Simulation summary

PBEsol run on Ag2Cu, (0001) surface slab, ~13 Å slab cut parallel to {111} of the cubic parent structure, with Mg occupying the outermost Ag sites (remark: doubtful: the k-mesh, or the interpolation on it, may be too coarse) finished: work function = 4.06 eV
PET-OMat-S+D3(BJ) (machine-learned potential) run on monoclinic Cd4S2SeTe (space group Pm), neutral Cd on the Te site, pure-element reservoirs, 32-atom supercell finished: formation enthalpy = 2.36 eV
r²SCAN run on monoclinic Cs3La3Si2I4 (space group Cc), neutral Si vacancy (site 1 of 2), 24-atom supercell finished: net μ_spin per cell = 2 μ_B, largest local magnetic moment (spin contribution) = 0.238 μ_B
PBEsol run on cubic carbon (111) surface (space group Fd-3m), 4.1-Å-thick slab passivated with hydrogen finished: conduction band minimum below the vacuum level = 1.03 eV
LDA run on Ga2TeSe, two-dimensional (2D) nanosheet (remark: doubtful) finished: IP = 5.45 eV
LDA run on Co3S4 (space group Fd-3m), P substituting for S, 12.5% P finished: density of states within about 0.4 eV of the Fermi energy = 0.662 states/eV per atom
r²SCAN run on hexagonal Na3Cl2Br (space group P-6m2), neutral Cu interstitial defect, pure-element reservoirs, 24-atom supercell (remark: doubtful: it includes the strain energy of another functional's geometry) finished: formation enthalpy = 3.85 eV
MACE-MPA-0 (machine-learned potential) run on hexagonal zirconium mononitride (space group P63/mmc) finished: volume per atom = 12.6 Å^3/atom; vs lab value: ZrN (Fm-3m): volume 11.99 Å³/atom (diffraction)
MACE-MPA-0 (machine-learned potential) run on monoclinic Al5InP3As3 (010) surface (space group Cm), film 17.9 angstroms in thickness finished: specific surface energy = 0.63 J m-2
PET-OMat-S+D3(BJ) (machine-learned potential) run on rock-salt sodium fluoride (space group Fm-3m) finished: volume per atom = 12.3 Å^3/atom; vs lab value: volume 12.49 Å³/atom (341 K, diffraction)
r²SCAN run on triclinic InGa2Al3As2P4 (space group P1) (remark: doubtful: it includes the strain energy of another functional's geometry) finished: formation energy from the elements = -0.57 eV per atom
PBEsol run on CGeSi4 (space group Imm2), (010) surface, 3.6 Å film finished: average nearest-neighbor distance = 2.066 Å, vertical distance between the film's topmost and bottommost nuclei = 5.519 Å, shortest nearest-neighbor distance = 1.804 Å
PBEsol run on TaSiC2 (space group R3m), (11-20) surface, 9.6 Å film finished: density of states within about 0.2 eV of the Fermi energy = 0.267 states/eV per atom
PBEsol run on hexagonal MoRu (space group P-6m2) finished: density of states within about 0.2 eV of the Fermi energy = 0.939 states/eV per atom, mean carrier speed at the Fermi energy = 4.819 10⁵ m/s
PBE run on CoNiGeSi (space group P21), (100) surface, 13.7 Å film finished: work function = 4.68 eV
PBEsol run on tetragonal TiNbCN (space group I-4m2) finished: volume per atom = 10.2 Å^3/atom